How well do first-principles methods describe Na3Fe5O9 (C2/c)?

Volume. In the lab it is 12.59 Å³/atom (diffraction). Calculations give 12.49 Å³/atom with r²SCAN+U+rVV10, 12.63 Å³/atom with hybrid DFT (HSE06), 12.32 Å³/atom with r²SCAN+rVV10 and 12.63 Å³/atom with r²SCAN+U.